Calculated properties

Calculations on LaNi2Ge2 in I4/mmm with PET-OMat-S (machine-learned potential) yield a volume of 18 Å³/atom.
With SevenNet-0 (machine-learned potential), we obtain for TiSnPb2O6 in #38 a volume of 15 Å³/atom.
With r²SCAN+rVV10, we obtain for Si4CSn3 in #6 a volume of 22 Å³/atom.
Calculations on ordered Mg0.5Zn0.5O in #166 with DFT-LDA yield a volume of 9 Å³/atom.
Calculations on ordered Si0.5Ge0.5 in #166 (+1% biaxial strain parallel to (0001)) with Tersoff (force field) yield a volume of 22 Å³/atom.
Calculations on ordered HgS0.75Se0.25 in #166 (under an applied pressure of 1.5 GPa) with PW91 yield a volume of 22 Å³/atom.
With DFT-LDA, we obtain for YLaO3 in #156 a volume of 14 Å³/atom.
Calculations on ordered TlBr0.5Cl0.5 in #123 with DFT (PBE) yield a volume of 32 Å³/atom.
With DFT (PBEsol), we obtain for half-Heusler LuNiSb in F-43m (+2.4% biaxial strain in the (111) plane) a volume of 20 Å³/atom. In experiments on unstrained LuNiSb (F-43m), the volume is 20.04 Å³/atom (diffraction).
With DFT (PBEsol), we obtain for Mg3Na2P2S in P4/mmm a volume of 19 Å³/atom.
Calculations on CoFeB2 in #31 (+2% biaxial strain parallel to (001)) with DFT (PBEsol) yield a volume of 8 Å³/atom.
With r²SCAN+D3(BJ), we obtain for ordered Hf0.5Zr0.5TaSe4 in #10 (+4.5% biaxial strain parallel to (001)) a volume of 25 Å³/atom.
With DFT (PBE), we obtain for SiGe5N8 in Pm a volume of 13 Å³/atom.
With MACE-MPA-0 (machine-learned potential), we obtain for Fe2LaAsN in #63 (-1% biaxial strain parallel to (100)) a volume of 14 Å³/atom.
Calculations on Hf4S2Se3Te3 in P3m1 with PBE+D3(BJ) yield a volume of 25 Å³/atom.
Calculations on TiO2 in #181 with PET-OMat-S (machine-learned potential) yield a volume of 20 Å³/atom. When TiO2 (P42/mnm) is measured, the volume is 10.40 Å³/atom (diffraction).